First-principles data

formula; space group; experiment; theory; r2SCAN-calculated gap including spin-orbit effects [eV]
C15H18N2O3; P-1; -; r2SCAN+SOC; 1.59
PdSiSeS2; No. 12; -; r2SCAN+SOC; 1.26
SnSeS; No. 31; SnSeS (alloy, P-3m1): band gap 1.59 eV (nanostructure, diffuse reflectance); r2SCAN+SOC; 0.92
La2PdO4; P4/ncc; -; r2SCAN+SOC; 1.90
Li4ZnSeO6; C2; -; r2SCAN+SOC; 2.87
Mg3La2SiP6; No. 62; -; r2SCAN+SOC; 0.42
CuInAl4Se8; C2; -; r2SCAN+SOC; 0.94
Li2CsF3; No. 63; -; r2SCAN+SOC; 7.56
RaBrCl; No. 62; -; r2SCAN+SOC; 5.10
SbB2O4F; P32; -; r2SCAN+SOC; 4.68
Cs3In5Ga4; I-4m2; -; r2SCAN+SOC; 0.30
Ca2Ba2P2Se; No. 139; -; r2SCAN+SOC; 0.67
Pb2InP3O11; No. 14; -; r2SCAN+SOC; 4.46
C19H17NS; No. 2; -; r2SCAN+SOC; 3.86
Bi2PtFeHf2; No. 122; -; r2SCAN+SOC; 0.34
Ga2ZnSe2S2; No. 1; -; r2SCAN+SOC; 2.31
lutetium orthoaluminate; No. 140; -; r2SCAN+SOC; 4.51
K5CuO2S; P4/mmm; -; r2SCAN+SOC; 1.56
Ga4SiSe7; Pc; -; r2SCAN+SOC; 1.84
Mg2GeI6; No. 162; -; r2SCAN+SOC; 2.91
C16H26Co2O4P2; No. 2; -; r2SCAN+SOC; 2.99
ScTaO4; C2/c; -; r2SCAN+SOC; 4.26
BiMg2CaP; No. 156; -; r2SCAN+SOC; 0.47
C14H10O5; P-1; -; r2SCAN+SOC; 3.21